DFT results

Q: What does DFT (r2SCAN) give for In$_3$Li$_2$Sn$_3$ (space group Imm2, orthorhombic)?
A: The volume per atom is 28 Å3/atom.

Q: What does r2SCAN+rVV10 give for 3R-molybdenum diselenide (space group R3m, rhombohedral)?
A: The volume per atom is 21 Å3/atom.

Q: What does DFT (r2SCAN) give for rhombohedral sodium niobium oxide (space group R3c, rhombohedral)?
A: The volume per atom is 12 Å3/atom.
In experiments on NaNbO3 (R3c), the volume is 11.93 Å³/atom (84 K, diffraction).

Task: estimate the r2SCAN+rVV10 result for PbSn3O8 (space group Immm).
Answer: volume per atom 12 Å3/atom

Task: estimate the DFT (r2SCAN) result for AlB$_2$ (aluminum diboride) (space group I4$_1$/amd, tetragonal).
Answer: volume per atom 8 Å3/atom

Q: What does r2SCAN+rVV10 give for Bi$_2$La (space group Cmce, orthorhombic)?
A: The volume per atom is 33 Å3/atom.

Q: What does DFT (r2SCAN) give for In$_4$LiSe$_5$ (space group R$\bar{3}$m, rhombohedral)?
A: The volume per atom is 25 Å3/atom.

Q: What does DFT (r2SCAN) give for SrSiTeO6 (space group P312)?
A: The volume per atom is 13 Å3/atom.

Q: What does rev-vdW-DF2 give for CO$_3$Po (space group R3m, rhombohedral)?
A: The volume per atom is 15 Å3/atom.

Task: estimate the DFT (r2SCAN) result for RbNbO$_3$ (rubidium niobate) (space group R3m, rhombohedral).
Answer: volume per atom 14 Å3/atom
Experimentally, RbNbO3 (P-1) has a volume of 17.27 Å³/atom (diffraction).

Q: What does DFT (r2SCAN) give for Sc3Te2S2 (space group C2/m)?
A: The volume per atom is 24 Å3/atom.

Task: estimate the r2SCAN+rVV10 result for GaGe$_2$SbTe$_6$ (space group P312, trigonal).
Answer: volume per atom 31 Å3/atom

Q: What does r2SCAN+rVV10 give for Be$_2$ClF$_7$ (space group Cc, monoclinic)?
A: The volume per atom is 13 Å3/atom.

Task: estimate the r2SCAN+rVV10 result for Rb2Tl2PdSn2Te9 (space group Fmmm).
Answer: volume per atom 34 Å3/atom

Task: estimate the DFT (r2SCAN) result for C$_6$NaS$_2$Sr$_2$ (space group R3m, rhombohedral).
Answer: volume per atom 17 Å3/atom

Q: What does DFT (r2SCAN) give for Co$_3$Sn$_2$V$_2$ (space group R3m, rhombohedral)?
A: The volume per atom is 14 Å3/atom.

Q: What does DFT (r2SCAN) give for CaGeN$_2$ (space group Pna2$_1$, orthorhombic)?
A: The volume per atom is 14 Å3/atom.

Q: What does r2SCAN+rVV10 give for Al$_4$As$_2$S$_3$ (space group Cc, monoclinic)?
A: The volume per atom is 22 Å3/atom.

Q: What does DFT (PBEsol) give for OsSi2 (space group C2/m)?
A: The volume per atom is 14 Å3/atom.

Task: estimate the r2SCAN+rVV10 result for AgCl$_2$Li (space group Fd$\bar{3}$m, cubic).
Answer: volume per atom 19 Å3/atom

Q: What does DFT (r2SCAN) give for BaCa$_3$O$_{12}$Sc$_2$Ta$_2$ (space group Pn$\bar{3}$, cubic)?
A: The volume per atom is 13 Å3/atom.

Task: estimate the DFT (r2SCAN) result for AgHf$_2$LaO$_{12}$Sr$_2$Zr$_2$ (space group P1, triclinic).
Answer: volume per atom 14 Å3/atom

Q: What does r2SCAN+U give for MgO$_6$TeTi (space group P4$_2$nm, tetragonal)?
A: The volume per atom is 11 Å3/atom.

Task: estimate the r2SCAN+rVV10 result for GeSSeSn (space group Pmc2$_1$, orthorhombic).
Answer: volume per atom 24 Å3/atom

Q: What does r2SCAN+U give for NiF3 (space group C2/c)?
A: The volume per atom is 11 Å3/atom.

Task: estimate the DFT (r2SCAN) result for C$_3$NSc$_2$Ta$_2$ (space group R$\bar{3}$m, rhombohedral).
Answer: volume per atom 11 Å3/atom

Q: What does r2SCAN+rVV10 give for CsKI2 (space group P4/mmm)?
A: The volume per atom is 42 Å3/atom.

Task: estimate the DFT (r2SCAN) result for Zr2RuRh5B (space group I4mm).
Answer: volume per atom 14 Å3/atom

Task: estimate the r2SCAN+rVV10 result for As2TeS2 (space group C2).
Answer: volume per atom 28 Å3/atom

Task: estimate the hybrid DFT (HSE06) result for O$_{13}$STi$_5$ (space group P$\bar{1}$, triclinic).
Answer: volume per atom 12 Å3/atom

Q: What does DFT (r2SCAN) give for GaMg$_2$Ni (space group P6$_3$/mmc, hexagonal)?
A: The volume per atom is 16 Å3/atom.

Task: estimate the DFT (r2SCAN) result for Chevrel phase MgMo$_6$S$_8$.
Answer: volume per atom 18 Å3/atom